DFT results

GeSi7Ti4 [P4mm]; HSE12s+SOC; mean density of states in a window of roughly ±0.4 eV centred on E_F: 0.546 states/eV per atom
AlNi2Ru3 [P3m1]; PBEsol; V/N: 12.5 Å³/atom
Co3Ir3Ni2Si4 [I-42m]; PBEsol; E_f: -0.37 eV atom⁻¹
Pb2SSe3 [R-3m]; PBEsol; V/N: 27.2 Å³/atom
LiAuMoSe4 [I-4]; r2SCAN; calculated bandgap energy: 0.00 eV
BiIO6Rb2 [Fm-3m]; PBEsol; polycrystalline shear modulus in the Voigt-Reuss-Hill approximation: 62.49 GPa; Young's modulus E in the Hill approximation: 157.9 GPa; c11: 221.3 GPa; c12: 56.38 GPa; c44: 51.85 GPa; Poisson's ratio (Voigt–Reuss–Hill average): 0.264
CsInTe2 [I-4m2]; PBEsol (remark: without LO-TO splitting); highest phonon wavenumber at q = 0 (without LO–TO splitting): 181 cm^-1
IrRu3 [Pm-3m]; r2SCAN; electron-phonon coupling parameter: 0.640; electronic mean free path ℓ at 300 K: 6.154 nm
HgNScZr2 [P4/mmm]; PBEsol; lowest ω_opt(Γ) (< 0 if imaginary): 104.0 cm^-1
Co2CuPt3 [P4/mmm]; PBEsol+SOC; mean density of states in a window of roughly ±0.4 eV centred on E_F: 1.034 states/eV per atom; max. atomic spin moment m_s: 1.901 Bohr magnetons; largest orbital moment magnitude on any atom: 0.079 Bohr magnetons
In3GaP2As2 [Amm2], +1.12% shear strain between [100] and [010]; r2SCAN; lowest ω_opt(Γ) (< 0 if imaginary): 47.18 cm^-1
CuPd2V [I4/mmm]; BLYP; magnetization M: 0.00 Bohr magnetons per atom
MgSe3TeZn3 [Pm], in the CdZn3TeSe3 lattice; HSE06; average distance from each atom to its closest neighbor: 2.528 Å; avg. NN distance at the Mg site (4 neighbors): 2.628 Å
AgSScSe [Cm], -3% biaxial strain parallel to (010); MACE-MPA-0 (machine-learned potential) (remark: without LO-TO splitting); highest phonon wavenumber at q = 0 (without LO–TO splitting): 285 cm^-1
CsK2F3 [P-3m1]; PBEsol; calculated minimum direct band gap: 5.918 eV
CuPSr [F-43m]; r2SCAN; m_h* (harmonic average over directions): 0.382 m₀
Sc2ZrAuCu2Al3 [Amm2]; PBEsol; bulk elastic modulus: 116 GPa
TiMnRhSi [F-43m]; PBEsol; V/N: 12.4 Å³/atom
CrMnNb2 [Fm-3m]; HSEsol; average band velocity magnitude at E_F: 4.963 10⁵ m/s
Cu2Hf5Rh4Zr [I4/mmm]; vdW-DF-cx (remark: doubtful: it includes the strain energy of another functional's geometry); Hf3Rh2Cu–Zr3Rh2Cu mixing energy (P4/mmm endmembers as reference): 5.613 meV per atom
Nb2VW3 [P4/mmm]; HISS; mean density of states in a window of roughly ±0.2 eV centred on E_F: 0.652 states/eV per atom
BeMg3S2Te2 [R3m]; r2SCAN; ρ_calc: 3.292 g/cm³; average distance from each atom to its closest neighbor: 2.411 Å; a: 4.140 Å; c-axis length: 40.91 Å; avg. NN distance at the Mg site (4 neighbors): 2.591 Å
GaPPt5 [P4/mmm], -4.5% strain applied along the [110] axis; WC; calculated bandgap energy: 0.00 eV
CsHO [Cmc21]; r2SCAN; ρ_calc: 4.472 g/cm³; average distance from each atom to its closest neighbor: 1.643 Å; a: 4.335 Å; length of lattice vector b: 11.43 Å; c-axis length: 4.492 Å; avg. NN distance at the Cs site (11 neighbors): 3.141 Å
TiMo3 [P4/mmm]; PBEsol; elastic-constant Debye temperature T_D: 404.6 K
YTlGeI6 [P312]; SevenNet-l3i5 (machine-learned potential); bulk elastic modulus: 12 GPa
AtO2Sb [Cmcm]; PBEsol; mean density of states in a window of roughly ±0.2 eV centred on E_F: 0.504 states/eV per atom
HfO2 [P42/nmc], at 7.5 GPa; HSE06; calculated bandgap energy: 6.35 eV [experiment: HfO2 (phase not stated) at ambient pressure: band gap = 5.8 eV]
CHfInSc2 [P4/mmm], +0.5% strain applied along the [110] axis; HISS+SOC; V/N: 18.4 Å³/atom
O6Sn2Ti [P-31m]; rigid-ion Morse (force field); lowest ω_opt(Γ) (< 0 if imaginary): 110.1 cm^-1
AlGaPoSe4 [I-4]; HSE06; calculated bandgap energy: 2.16 eV
AsPtSr [P-6m2]; r2SCAN; calculated bandgap energy: 0.00 eV [experiment: AsPtSr (P63/mmc): band gap = 0 eV (a metal, no gap)]